Computed values

With revPBE, we obtain for Ba2InNbO6 (P4/mmm) (+1% biaxial strain in the (001) plane) (remark: doubtful) a harmonic mean of the directional hole effective masses of 0.655 m₀.

With DFT (LDA), we obtain for orthorhombic Ni3Zn3Pb2 (Pmm2, No. 25) a computed bandgap of 0.00 eV.

With DFT (LDA), we obtain for tetragonal KLiTe (P4/nmm, No. 129) (-2% biaxial strain in the (001) plane) a computed bandgap of 2.21 eV.

Calculations on tetragonal Ag3PS4 (I-42m, No. 121) with BLYP+D3(BJ) yield a ΔEf of -0.26 eV atom⁻¹.

Calculations on rhombohedral GaScAl2O6 (R3, No. 146) (+1.6% biaxial strain in the (11-20) plane) with DFT-PBE yield a cell volume per atom of 10.1 Å^3/atom.

With DFT-PBEsol, we obtain for Au (Fm-3m) (at 2.5 GPa) an electronic density of states near the Fermi level (within about 0.2 eV) of 0.282 states/eV per atom, a Fermi velocity averaged over the Fermi surface of 13.42 10⁵ m/s and a melting point of 1218 K. Experimentally, Au (fcc, Fm-3m) at ambient pressure has a melting point of 1337 K.

With DFT (LDA), we obtain for AlB7N8 (Pmm2) (at 2 GPa) an average electron effective mass of 0.52 m₀.

Calculations on monoclinic LiBO2 (-1.5% biaxial strain in the (001) plane, other dimensions held) with GLLB-SC yield an average electron effective mass of 0.67 m₀.

Calculations on a sheet of MoSeTe (+0.75% uniaxial strain in its plane, at right angles to a shortest lattice vector) with rSCAN (remark: doubtful) yield a CBM depth below vacuum of 4.50 eV.

With HSE06+D3(BJ)-ATM, we obtain for 10H-ZnS (P63mc) a computed minimum direct band gap of 3.257 eV. Experiment gives ZnS (zinc blende, F-43m) a band gap of 3.68 eV (direct, bulk).

With DFT-PBE, we obtain for orthorhombic CdZn2HgSe2Te2 (Cmm2, No. 35) (+6.75% shear strain between [010] and [100]) an E(ε) − E(0) of 4.679 meV per atom and a shearing stress of 0.748 GPa.

With DFT-PBE, we obtain for rhombohedral In2Ga2NAs3 (R3m, No. 160) a cell volume per atom of 23.1 Å^3/atom.

Calculations on AlN (Fm-3m) with PBEsol+D3 (remark: without LO-TO splitting) yield a top zone-centre optical mode of 489 cm^-1. Experimentally, AlN (F-43m) has a highest zone-centre phonon of 646 cm⁻¹ (film, infrared spectroscopic ellipsometry).

With DFT-PBE, we obtain for ScPb2NbO6 (Amm2) a ΔEf of -2.29 eV atom⁻¹.

With rev-vdW-DF2, we obtain for hexagonal NbHfTe4 (P-6m2, No. 187) (on the lattice of NbReTe4) a mean nearest-neighbor separation of 2.817 angstrom and an average nearest-neighbor distance at the 6-coordinate Hf site of 2.845 angstrom.

Calculations on a sheet of ordered InSe0.5S0.5 with HSE06@PBE yield a computed bandgap of 2.55 eV.

Calculations on rhombohedral ZrGe2N4 (R3m, No. 160) (+3% uniaxial strain along [0001]) with DFT-HSE06 yield a computed bandgap of 1.83 eV.

With DFT-r2SCAN, we obtain for YTaO4 (Cmmm) (on the lattice of ScTaO4) a mean nearest-neighbor separation of 1.969 angstrom and an average nearest-neighbor distance at the 6-coordinate Y site of 2.147 angstrom.

With DFT-r2SCAN, we obtain for cubic IrSi (F-43m, No. 216) (at 12 GPa) a cell volume per atom of 17.5 Å^3/atom. In experiments on IrSi (Pnma) at ambient pressure, the volume is 13.99 Å³/atom (diffraction).

With revPBE, we obtain for cuprite (Cu2O) a Hill-averaged Poisson ratio of 0.480, a speed of sound (longitudinal, polycrystalline) of 4.252 km s⁻¹, a polycrystalline transverse sound velocity of 0.837 km s⁻¹ and a Debye temperature derived from elastic moduli of 119.0 K. In the lab, it shows a Poisson's ratio of 0.455 (Cu2O type, Hill average from single-crystal elastic constants, ultrasonic pulse), a longitudinal speed of sound of 4.5 km/s (single crystal) and a Debye temperature of 188 K.

Calculations on GeSi5N8 (R-3m) (+0.8% biaxial strain in the (0001) plane) with DFT-PBE yield a unit cell dimension a of 5.606 angstrom, a cell parameter along the c axis of 13.66 angstrom, a theoretical density of 4.356 g/cm3, a mean nearest-neighbor separation of 1.837 angstrom, a shortest bond length from Ge to its first coordination sphere of 1.973 angstrom and a maximum first-shell bond length around germanium of 1.973 angstrom.

Calculations on orthorhombic FeCoNi (Imm2, No. 44) (+1% uniaxial strain along [010], other dimensions held) with DFT-PBEsol yield a magnetic moment of 1.59 μ_B/atom. Measurements on unstrained Fe0.3333Co0.3333Ni0.3333 (alloy, Fm-3m) find a saturation moment per atom of 1.7 μB (5 K, SQUID magnetometry).

With DFT-r2SCAN, we obtain for tetragonal ScPb2TaO6 (P4/mmm, No. 123) a computed minimum direct band gap of 2.479 eV.

Calculations on hexagonal Na3As (P6_3/mmc, No. 194) with optB86b-vdW (remark: without LO-TO splitting) yield a top zone-centre optical mode of 215 cm^-1.

Calculations on GaSb (on the lattice of GaBi) with DFT-PBE (remark: without LO-TO splitting) yield a top zone-centre optical mode of 178 cm^-1. Measurements on GaSb (F-43m) find a highest zone-centre phonon of 226 cm⁻¹ (by Raman scattering, on a bulk sample).

With revTPSS, we obtain for cubic ZrAl (Pm-3m, No. 221) (on the lattice of ZrRh) a computed bandgap of 0.00 eV. Experimentally, unstrained ZrAl (Cmcm) has a band gap of 0 eV (metallic, no gap).

Calculations on monoclinic Ca2FeMoO6 (P2_1/c, No. 14) (-3% biaxial strain in the (010) plane) with DFT-PBEsol (remark: doubtful) yield a cell volume per atom of 10.4 Å^3/atom. Experimentally, unstrained Ca2FeMoO6 (P21/c) has a volume of 11.52 Å³/atom (diffraction).

With DFT-PBE, we obtain for rhombohedral Ti3HfCAs3 (R3m, No. 160) a ΔEf of -0.75 eV atom⁻¹.

With PET-OMAD-S+D3(BJ) (machine-learned potential), we obtain for trigonal ordered In0.75Ga0.25Se (P3m1, No. 156) (-2% biaxial strain in the (0001) plane) an E(ε) − E(0) of 6.195 meV per atom and a direction-averaged in-plane stress σip (positive for tension) of -1.942 GPa.

Calculations on rhombohedral Ba2BiTaO6 (R-3, No. 148) with HSE03 yield a computed minimum direct band gap of 3.398 eV. As measured, Ba2BiTaO6 (R-3) has a band gap of 3.2 eV (film, 40 nm, optical absorption).

Calculations on orthorhombic Ag3Cu3Sn2 (Pmm2, No. 25) with DFT-PBE yield a ΔEf of 0.05 eV atom⁻¹.

Calculations on monoclinic Ga4AlAsPSb3 (Cm, No. 8) (+3% uniaxial strain along [001]) with PET-MAD-S 1.6+D3(BJ) (machine-learned potential) yield a cell volume per atom of 25.8 Å^3/atom.